{"formula": "RbInO2", "sg": "Pbca", "xc": "HSE", "atomic volume [Å³ per atom]": 20}
{"formula": "ZnInI3", "sg": "P42/nmc", "xc": "r2SCAN+rVV10", "atomic volume [Å³ per atom]": 36}
{"formula": "BiMnO5", "sg": "C2/c", "xc": "r2SCAN+rVV10", "atomic volume [Å³ per atom]": 14}
{"formula": "SrCa3N2F2", "sg": "P2/c", "xc": "HSE", "atomic volume [Å³ per atom]": 17}
{"formula": "CuSi2O5", "sg": "P-1", "xc": "r2SCAN+U+rVV10", "atomic volume [Å³ per atom]": 14}
{"formula": "RbAcS2", "sg": "R-3m", "xc": "r2SCAN+rVV10", "atomic volume [Å³ per atom]": 32}
{"formula": "LiMgCdGaO4", "sg": "P2/m", "xc": "r²SCAN", "atomic volume [Å³ per atom]": 10}
{"formula": "ordered TiTa0.5Nb0.5ReAu", "sg": "Pmma", "xc": "r²SCAN", "atomic volume [Å³ per atom]": 16}
{"formula": "LaMgPd2Al", "sg": "P4/nmm", "xc": "r²SCAN", "atomic volume [Å³ per atom]": 21}
{"formula": "CuScTi11O24", "sg": "P-1", "xc": "r2SCAN+U", "atomic volume [Å³ per atom]": 11}
{"formula": "LiBaAgTe2", "sg": "I-4m2", "xc": "r2SCANh", "atomic volume [Å³ per atom]": 29}
{"formula": "Te2O5 (ditellurium pentoxide)", "sg": "P21", "xc": "r2SCANh", "atomic volume [Å³ per atom]": 14, "experimental value": "volume = 13.85 Å³/atom (diffraction)"}
{"formula": "TiAl2", "sg": "Immm", "xc": "r²SCAN", "atomic volume [Å³ per atom]": 16, "experimental value": "TiAl2 (Cmmm): volume = 16.09 Å³/atom (diffraction)"}
{"formula": "ZnCN2 (zinc cyanamide)", "sg": "I-42d", "xc": "r²SCAN", "atomic volume [Å³ per atom]": 13, "experimental value": "volume = 13.16 Å³/atom (293 K, diffraction)"}
{"formula": "Mg2FeTa2O8", "sg": "C2/c", "xc": "r2SCAN+U", "atomic volume [Å³ per atom]": 11}
{"formula": "NiRh3", "sg": "Pm-3m", "xc": "r²SCAN", "atomic volume [Å³ per atom]": 13}
{"formula": "Hf3Cu2Ag", "sg": "P4/nmm", "xc": "r²SCAN", "atomic volume [Å³ per atom]": 18}
{"formula": "SrLaAlTiO6", "sg": "P4bm", "xc": "r²SCAN", "atomic volume [Å³ per atom]": 11}
{"formula": "MnRh2O4", "sg": "Fd-3m", "xc": "r2SCAN+U", "atomic volume [Å³ per atom]": 11}
{"formula": "Cu13Ta6Nb6O36", "sg": "C2/m", "xc": "r²SCAN", "atomic volume [Å³ per atom]": 14}
{"formula": "Li2SrO2", "sg": "P-3m1", "xc": "r2SCAN+rVV10", "atomic volume [Å³ per atom]": 12}
{"formula": "LiMn11Ge11O32(CO4)", "sg": "P1", "xc": "HSE", "atomic volume [Å³ per atom]": 12}
{"formula": "Pd2Pt5Bi", "sg": "I4/mmm", "xc": "r2SCAN+rVV10", "atomic volume [Å³ per atom]": 16}
{"formula": "AcPd2Pb", "sg": "Pmma", "xc": "r²SCAN", "atomic volume [Å³ per atom]": 25}
{"formula": "Mg2OS", "sg": "Pmmn", "xc": "r²SCAN", "atomic volume [Å³ per atom]": 14}
{"formula": "La4NiRu2Si", "sg": "Pm", "xc": "r2SCAN+rVV10", "atomic volume [Å³ per atom]": 24}
{"formula": "Sr2Ca3V3O13", "sg": "P-6", "xc": "r2SCAN+rVV10", "atomic volume [Å³ per atom]": 14}
{"formula": "AlPaBr6Cl2", "sg": "C2", "xc": "r²SCAN", "atomic volume [Å³ per atom]": 36}
{"formula": "TaIrB", "sg": "Pnma", "xc": "r²SCAN", "atomic volume [Å³ per atom]": 12}
{"formula": "Cs4La3YSe8", "sg": "R-3m", "xc": "r²SCAN", "atomic volume [Å³ per atom]": 36}
{"formula": "ZrSnSeS2", "sg": "Pnma", "xc": "r2SCAN+rVV10", "atomic volume [Å³ per atom]": 25}
{"formula": "CaTb3Y12N16", "sg": "R3m", "xc": "r²SCAN", "atomic volume [Å³ per atom]": 15}